Calculated properties

Calculations on rock-salt CoO with DFT (r2SCAN) yield a ΔE_f of -1.1 eV per atom. Experimentally, it has a formation enthalpy of -239.3 kJ/mol, or -1.24 eV/atom (cubic, 298 K).
With r2SCAN+rVV10, we obtain for ZrAgCsTe3 (P2_1/m) a mass density of 5.82 g cm⁻³, a ΔE vs. competing phases of -9 meV atom⁻¹ and an atomisation energy per atom of 3.88 eV per atom.
Calculations on Pt7Ti (I4/mmm) with DFT (r2SCAN) yield a ΔE_f of -0.5 eV per atom.
With r2SCAN+rVV10, we obtain for BiTl3Te (P2_1/m) a mass density of 9.31 g cm⁻³, a ΔE vs. competing phases of 33 meV atom⁻¹, an atomisation energy per atom of 2.60 eV per atom and a DOS at the Fermi level of 0.06 per eV per atom.
Calculations on the (100) surface of Sc6MgS8 (Fm-3m) with DFT (r2SCAN) (remark: on the ScS side of (100), next to Sc) yield a dissociation barrier of adsorbed CO2 (r2SCAN) of 0.92 eV, a r2SCAN energy of CO2 fragments coadsorbed on neighboring sites of -0.35 eV and a transition-state energy E_TS for dissociative adsorption of CO2 (r²SCAN) of -0.31 eV.
With r2SCANh, we obtain for RuSn7Zn8Cu16S32 (Cm) a volume of 20 Å³ per atom.
With DFT (r2SCAN), we obtain for Ti16Hf16C32O (Cm) (spin-restricted) a volume of 11 Å³ per atom.
With r2SCAN+rVV10, we obtain for Sn4As3 (R-3m) a bulk modulus K of 55 GPa.
With DFT (r2SCAN), we obtain for Co4Mn3Ge (P4/mmm) a mass density of 8.56 g cm⁻³, a ΔE vs. competing phases of 35 meV atom⁻¹, an atomisation energy per atom of 4.24 eV per atom and a DOS at the Fermi level of 0.50 per eV per atom.
With DFT (LDA), we obtain for V_N (q = 0) in ZnTi2N (P6_3/mmc) (N-rich) an E_form of 5.5 eV.
With a Pourbaix diagram (r2SCAN, with tabulated energies of ions and oxides), we obtain for Ga3Sr3SbSi2O14 (P321) (pH: 7) an energy above the Pourbaix hull at pH = 7 and E = 1.23 V of 0.05 eV per atom, an atomic fraction lost to dissolution or gas evolution at pH 7 and 1.23 V (excluding O and H) of 56 % and a volume ratio of oxygen-containing solid products to the parent phase at pH 7 and 1.23 V of 0.4.
Calculations on CoY3O6 (R-3) with r2SCAN+rVV10 yield a total magnetic moment per atom of 0.0 μ_B/atom.